First-principles data

We ran vdW-DF-cx on a sheet of MoSTe and found that its computed lowest direct bandgap is 1.465 eV.
When silver aluminum molybdenum oxide (AgAlMo₂O₈) in P2 (-4.5% biaxial strain parallel to (001)) is calculated with DFT (r2SCAN), the computed lowest direct bandgap is 0.909 eV.
We ran MS2 on WS2 in P63/mmc (on the lattice of WSe2) and found that its computed lowest direct bandgap is 1.431 eV. Experiment gives WS2 (P63/mmc) a smallest direct gap of 1.97 eV (roughly, as the A exciton's energy, at an unstated temperature, by spectroscopic ellipsometry, on exfoliated multilayer flakes).
We ran GLLB-SC on scandium gallium aluminum nitride (ScGaAlN₃) in P3m1 and found that its computed lowest direct bandgap is 3.659 eV.
When S in R-3 is calculated with GW (G0W0 from PBE), the computed lowest direct bandgap is 3.413 eV.
We ran r²SCAN+rVV10 on Ga5Al3Se8 in P3m1 (+2% biaxial strain in the (0001) plane) and found that its computed lowest direct bandgap is 1.269 eV.
We ran HSE06@PBE on Li₂GeS₃ in Cc (under +3.38% shear between [001] and [010]) and found that its computed lowest direct bandgap is 3.383 eV.
We ran DFT (r2SCAN) on wurtzite MgS and found that its computed lowest direct bandgap is 4.162 eV.
When Mg₂Br₃I in P3m1 (+3% [11-20] uniaxial strain, lateral dimensions fixed) is calculated with HSE06@PBE, the computed lowest direct bandgap is 3.908 eV.
When WZ AlAs (same cell size and shape as GaAs) is calculated with PBEsol0, the computed lowest direct bandgap is 3.200 eV. Experiment gives unstrained AlAs (phase not stated) a smallest direct gap of 3.05 eV (4 K).
When beta-Ge₃N₄ in P6₃/m is calculated with DFT (LDA), the computed lowest direct bandgap is 2.263 eV.
We ran PBE+D3(BJ) on rutile GeO₂ in P4₂/mnm (relaxed from the rutile structure) and found that its computed lowest direct bandgap is 1.240 eV. When it is measured, the band gap is 4.68 eV (rutile).